Calculated properties

DFT (PBEsol) predicts that Nowotny–Juza lithium zinc phosphide has an a-axis length of 5.674 Å, a density ρ of 3.756 g/cm³, a mean distance to the closest neighbouring atom of 2.457 Å, a shortest bond length from Zn to its first coordination sphere of 2.457 Å and a longest Zn–neighbour distance in the first coordination sphere of 2.457 Å. Experimentally, it has a = 5.76 Å.